Simulation summary

Crystal & Symmetry & Case & Method & Remark & Formation energy [eV per atom] & observed \\
\hline
tungsten molybdenum telluride (WMoTe4) & Pmn2_1 & 2D form, 1L & PET-OMAD-S (machine-learned potential) & doubtful: it includes the strain energy of another functional's geometry & -0.14 & - \\
indium gallium aluminum antimonide (In2GaAl2Sb5) & Cm & - & r2SCAN meta-GGA & - & -0.24 & - \\
Ta-Nb-Co compound TaNbCo4 & P-3m1 & - & revPBE & doubtful: it includes the strain energy of another functional's geometry & -0.17 & - \\
Al5GaPN5 & Cm & - & SevenNet-l3i5 (machine-learned potential) & - & -1.00 & - \\
Al2Ga2SbAs3 & Cmm2 & - & DFT-LDA & - & -0.32 & - \\
sodium lithium niobium oxide (NaLiNb2O6) & R3 & - & optB88-vdW & doubtful: it includes the strain energy of another functional's geometry & -2.86 & - \\
alpha-Ta2C & - & - & r2SCAN meta-GGA & - & -0.73 & formation enthalpy -51 kcal/mol (298 K) \\
Sn2GeC3Si4 & Cm & - & MS2 & doubtful: it includes the strain energy of another functional's geometry & 0.35 & - \\
Mg2Ag4SiGeTe8 & C2 & - & MACE-MPA-0 (machine-learned potential) & - & -0.30 & - \\
Sn2GeSe6 & C2/m & 2D form, 1L & SevenNet-0+D3(BJ) (machine-learned potential) & - & -0.28 & - \\
BaHfS3 & P3m1 & - & DFT (PBEsol) & - & -1.61 & - \\
lead zirconium titanium oxide (Pb2ZrTiO6) & Pmm2 & - & DFT (PBE) & - & -2.38 & - \\
scandium gallium aluminum nitride (ScGaAl6N8) & P1 & - & DFT (PBEsol) & - & -1.39 & - \\
zirconium niobium nitride (Zr2NbN3) & P-3m1 & - & DFT (PBEsol) & - & -1.72 & - \\
HfZrH4 & Imma & - & DFT (PBEsol) & - & -0.63 & - \\
MoReS3Se & Pm & sheet, 1 layer & PBE+D3(BJ) & - & -0.53 & - \\
gamma-P3N5 & - & - & PBE+D4 & - & -0.36 & P3N5 (phase not stated): formation enthalpy -71.4 kcal/mol, or -0.387 eV/atom (298 K) \\
La-Pt-In compound LaPtIn & P-62m & - & DFT (PBEsol) & - & -0.98 & - \\
α-Ga2O3 & - & - & rSCAN & doubtful: it includes the strain energy of another functional's geometry & -2.09 & Ga2O3 (C2/m): formation enthalpy -1080 kJ/mol (298 K) \\
SiGeS2Se2 & P1 & - & DFT-LDA & - & -0.43 & - \\
sodium lithium copper oxide (NaLiCu2O4) & P-1 & - & DFT-LDA & - & -1.30 & - \\
molybdenum telluride (MoTe2) & Pa-3 & - & DFT (PBE) & - & 0.10 & MoTe2 (P21/m): formation enthalpy -84 kJ/mol (powder, 298.15 K, quoted from O'Hare and Hope) \\
rutile GeO2 & P4_2/mnm & - & r2SCAN meta-GGA & - & -1.82 & formation enthalpy -580 kJ/mol (α, tetragonal) \\
Mo2S3Se & P2_1/m & 2D form, 1L & PET-MAD-S 1.6+D3(BJ) (machine-learned potential) & - & -0.91 & - \\